[rev-vdW-DF2] PtVS2Se2 in P-3m1, #164: formation energy per atom = -0.60 eV atom⁻¹
[r2SCAN meta-GGA] AlBN2 in Amm2, at 1 GPa: harmonic average of the effective mass of holes over crystal directions = 1.712 mₑ
[MACE-MPA-0 (machine-learned potential)] TaHfB2 in P4/mmm, #123, using the HfTaC2 cell parameters: G_VRH = 156.8 GPa, Young's modulus (Voigt–Reuss–Hill average) = 410.5 GPa, elastic modulus C11 = 559.2 GPa, elastic modulus C12 = 366.9 GPa, elastic modulus C13 = 148.4 GPa, elastic modulus C33 = 779.6 GPa
[DFT (PBEsol)] LiTiWO5 in Amm2, -0.75% uniaxial strain along [001]: longest center-to-vertex distance in the O coordination polyhedron = 2.133 angstrom, ⟨ε⊥⟩ = 0.224 %
[DFT (PBEsol)] ordered Sn0.5Ge0.5 in R3m, #160, +2% (0001) biaxial strain: electronic density of states near the Fermi level (within about 0.2 eV) = 0.175 states/eV per atom, average in-plane normal stress (+ tensile, − compressive) = 1.797 GPa
[MACE-MPA-0 (machine-learned potential)] Ti2FeMnO6 in R3, #146 (remark: not the ground state): elastic modulus C44 = 20.93 GPa, ν_VRH = 0.402, polycrystalline longitudinal elastic wave velocity vl = 6.323 km s⁻¹, vt (polycrystal) = 2.565 km s⁻¹, Debye temperature from elastic constants = 386.0 K
[DFT (PBEsol)] CuRu3 in Pmm2, #25, using the Ru3Pt cell parameters: computed Eg = 0.00 eV
[DFT-LDA] CdBe2N2 in P-3m1: harmonic average of the effective mass of holes over crystal directions = 0.648 mₑ
[DFT (PBE)] ordered WSe0.25S1.75 in Cm, #8, -2.4% (100) biaxial strain: computed lowest direct band-gap energy E_dir = 1.309 eV
[DFT (PBE)] B20 CoSi: ρ = 6.648 g cm⁻³, average nearest-neighbour interatomic distance = 2.316 angstrom, unit-cell edge length a = 4.430 angstrom, ⟨d⟩ from the Co site to its 7 NNs = 2.374 angstrom; vs measured: density 6.571 g/cm³ (FeSi type, X-ray), a = 4.438 Å (cubic chiral CoSi (B20))
[LAK] NbMo2VO8 in Pmmm, #47 (remark: doubtful): electronic density of states near the Fermi level (within about 0.4 eV) = 0.597 states/eV per atom
[DFT (PBE)] W3V2C in P4132, #213: unit-cell edge length a = 6.873 angstrom
[r2SCAN meta-GGA] ordered WS0.75SeTe0.25 in P3m1, #156, under 2 GPa: computed Eg = 0.60 eV
[BLYP] ordered Sn0.5Ge0.25Si0.25O2 in Pmmm, #47 (remark: doubtful): G_VRH = 80.83 GPa, Young's modulus (Voigt–Reuss–Hill average) = 206.8 GPa, ν_VRH = 0.280, polycrystalline longitudinal elastic wave velocity vl = 6.866 km s⁻¹, vt (polycrystal) = 3.798 km s⁻¹, Debye temperature from elastic constants = 557.9 K
[PW91] TlSr in Pm-3m, #221, +2.4% (001) biaxial strain: mean atomic volume = 35.3 Å3/atom; vs measured: unstrained TlSr (Pm-3m): volume 32.92 Å³/atom (diffraction)
[PET-MAD-S 1.6 (machine-learned potential)] VNb4C2N3 in P-6m2, #187: formation energy per atom = -0.97 eV atom⁻¹
[optB88-vdW] FeB-type TiSi, -0.75% (001) biaxial strain: computed Eg = 0.00 eV; vs measured: unstrained TiSi (Pnma): band gap 0 eV (metallic, no gap)
[DFT (PBEsol)] ordered Ba0.5Ca0.5SnO3 in P4/mmm, #123: G_VRH = 87.61 GPa, Young's modulus (Voigt–Reuss–Hill average) = 221.5 GPa, elastic modulus C11 = 296.9 GPa, elastic modulus C12 = 91.30 GPa, elastic modulus C13 = 82.34 GPa
[PBE+D3(BJ)] GaSbSeTe2 in R3m: formation energy per atom = -0.21 eV atom⁻¹
[MACE-MPA-0 (machine-learned potential)] Nb2C in P-3m1, #164, +0.8% (0001) biaxial strain (remark: without LO-TO splitting): highest Γ-point phonon frequency = 538 cm⁻¹
[SevenNet-0 (machine-learned potential)] Co2Zr in Fd-3m, #227: G_VRH = 44.97 GPa, Young's modulus (Voigt–Reuss–Hill average) = 123.8 GPa, elastic modulus C11 = 218.8 GPa, elastic modulus C12 = 140.8 GPa, elastic modulus C44 = 49.45 GPa, ν_VRH = 0.376; vs measured: C11 233 GPa
[DFT (PBE)] Fe4Mn8Y in I4/mmm, #139: unit-cell edge length a = 8.336 angstrom, length of lattice vector c = 4.687 angstrom
[r2SCAN meta-GGA] antiperovskite NiFe3N (remark: doubtful: the result may have an error that comes from the set-up or the analysis): maximum local spin moment = 2.625 μB
[PET-MAD-S 1.6 (machine-learned potential)] GaIn2As2Sb in P3m1, #156: formation energy per atom = -0.29 eV atom⁻¹
[DFT (PBEsol)] MgCdSn2As4 in I-4, on the lattice of MgCdSn2P4: average nearest-neighbour interatomic distance = 2.514 angstrom, ⟨d⟩ from the As site to its 4 NNs = 2.531 angstrom
[DFT (PBEsol)] NiFe4 in C2/m, #12: net spin moment = 2.10 μB/atom; vs measured: Fe0.8Ni0.2 (alloy): saturation moment per atom 2.22 μB
[GLLB-SC] CsO in Immm, #71, uniaxial [001] strain of +2%: electron band mass = 0.76 mₑ
[DFT (PBEsol)] TiV3O8 in Cm, -2.4% biaxial strain in the (001) plane: electronic density of states near the Fermi level (within about 0.4 eV) = 0.407 states/eV per atom, spin polarisation in the vicinity of the Fermi level = 82.78 %, maximum local spin moment = 1.058 μB, energy relative to the unstrained structure = 14.17 meV atom⁻¹, average in-plane normal stress (+ tensile, − compressive) = -8.043 GPa
[DFT (PBE)] SiPdGe in P31m: formation energy per atom = -0.09 eV atom⁻¹
[DFT (PBEsol)] NbFeO4 in Cmmm, #65: unit-cell edge length a = 6.501 angstrom, b-axis lattice constant = 6.639 angstrom, length of lattice vector c = 3.037 angstrom, ρ = 5.391 g cm⁻³, average nearest-neighbour interatomic distance = 1.980 angstrom
[MACE-MPA-0 (machine-learned potential)] LiHNb2O6 in R3, #146, under 6 GPa: mean atomic volume = 9.9 Å3/atom
[HSE06@PBE] Hf3SiO8 in Immm: computed Eg = 4.62 eV